Crystal, Symmetry, Case, Theory, Remark, Result, experiment
CsAgH₃, I4/mmm, -, BEEF-vdW, -, volume 21.0 Å³/atom, -
CaScZn₄, Pmmm, -, PBEsol, -, density of states within about 0.2 eV of the Fermi level 0.572 states/eV per atom, -
RbIBrCl, R3m, -, PBEsol, -, volume 34.7 Å³/atom, -
ZrVSi, P4/nmm, -, OFR2, -, density of states within about 0.2 eV of the Fermi level 0.480 states/eV per atom, -
SrCaAuGa, R3m, in the unit cell of SrCaRhGa, PBEsol, -, resistivity at 300 K 52.2 μΩ cm, -
Al3PAs2, P3m1, -, SCAN, -, calculated smallest direct gap 2.716 eV, -
wurtzite-derived Mg2SbN3, Cmc21, -, LDA, -, calculated band gap 1.64 eV, -
In2Sc3N5, R3m, -, optPBE-vdW, -, electron effective mass 0.24 m_e, -
LaSbS₂F₂, Pmn2₁, +0.75% isotropic strain within the (001) plane, DD-r2SCANH, -, calculated band gap 2.98 eV, -
YCo4Ga, F-43m, -2% uniaxial strain along [001], r2SCAN, -, "density of states within about 0.2 eV of the Fermi level 0.954 states/eV per atom; spin polarisation near the Fermi level -45.27 %; largest spin moment on one atom 1.810 μB; energy relative to the unstrained cell -2.510 meV/atom; uniaxial stress, positive in tension 1.421 GPa", "unstrained YCo4Ga (alloy, P6/mmm): ordered moment 0.9 μB (for Co, 293 K, neutron powder diffraction)"
RuRh₃Al₄, P4/mmm, -, PBEsol, without LO-TO splitting, highest zone-center phonon 411 cm-1, -
D03 trimanganese silicide, -, "-3.6% strain along the [001] axis, no transverse cell relaxation", PBEsol+DMFT, -, largest lasting moment of a d shell in the paramagnet 2.018 μB; largest instantaneous moment of a d shell 2.566 μB, -
Ga₄CO₄, I4̄, -, GFN1-xTB (tight binding), -, volume 14.1 Å³/atom, -
ZnIn2SnN4, I-42m, -, HSE06, without LO-TO splitting, highest zone-center phonon 650 cm-1, -
ScHfZr₃, Cm, +1.6% isotropic strain within the (001) plane, PET-OMat-S (machine-learned potential), -, "energy relative to the unstrained cell 4.216 meV/atom; mean in-plane stress, positive in tension 1.779 GPa", -
Fr₂AgBiBr₃Cl₃, Fmm2, -, r2SCAN, -, volume 34.5 Å³/atom, -